formula; symmetry; case; experiment; theory; remark; result
ordered Sc₀.₅In₀.₅N; No. 166; (0001) in-plane biaxial strain of +1%; -; DFT (PBE); -; "lowest ω_opt(Γ) (< 0 if imaginary) 95.07 cm-1; orientationally averaged electronic relative permittivity εr,∞ 10.09; polarization-averaged long-wavelength refractive index 3.177"
Li₈Te₃O; No. 221; -; -; DFT (PBE); -; "lowest ω_opt(Γ) (< 0 if imaginary) -140.3 cm-1; orientationally averaged electronic relative permittivity εr,∞ 4.987"
CdTeMoO6; P-421m; -; -; PET-MAD-S 1.6+D3(BJ) (machine-learned potential); -; lowest ω_opt(Γ) (< 0 if imaginary) 43.45 cm-1
MgGaAlSe₄; No. 82; -; -; SevenNet-0 (machine-learned potential); -; lowest ω_opt(Γ) (< 0 if imaginary) 77.24 cm-1
β-Ge3N4; P63/m; +1% biaxial strain in the (0001) plane; unstrained Ge3N4 (Fd-3m): refractive index = 2.4 (Brillouin scattering combined with laser ultrasonics); DFT (PBE); -; "lowest ω_opt(Γ) (< 0 if imaginary) 105.6 cm-1; orientationally averaged electronic relative permittivity εr,∞ 5.349; polarization-averaged long-wavelength refractive index 2.313"
Sn3SiGe4; P3m1; -; -; GFN1-xTB (tight binding); -; lowest ω_opt(Γ) (< 0 if imaginary) 19.58 cm-1
2H graphite (C); -; -; -; DFT-LDA; doubtful; lowest ω_opt(Γ) (< 0 if imaginary) -63.78 cm-1
LaLuO₃; No. 156; (0001) in-plane biaxial strain of -2.4%; -; DFT (PBE); -; lowest ω_opt(Γ) (< 0 if imaginary) 94.60 cm-1
wurtzite CdTe; -; -; -; Stillinger-Weber (force field); -; lowest ω_opt(Γ) (< 0 if imaginary) 53.43 cm-1
K₂PtCl₄; No. 123; -; -; r2SCAN meta-GGA; -; lowest ω_opt(Γ) (< 0 if imaginary) 88.70 cm-1
Zr2CN; R-3m; -; -; SevenNet-l3i5 (machine-learned potential); -; lowest ω_opt(Γ) (< 0 if imaginary) 140.8 cm-1
rock-salt AgF; -; -2.4% uniaxial strain parallel to [001]; -; optB88-vdW; doubtful; lowest ω_opt(Γ) (< 0 if imaginary) 150.0 cm-1